Computed values

Task: estimate the AM05 result for cubic strontium nickel tungstate.
Answer: largest atomic spin magnetic moment 1.579 μB
Measurements on Sr2NiWO6 (tetragonal B-site ordered double perovskite, I4/m) find an ordered moment of 1.9 μB (for Ni, 1.5 K, neutron powder diffraction).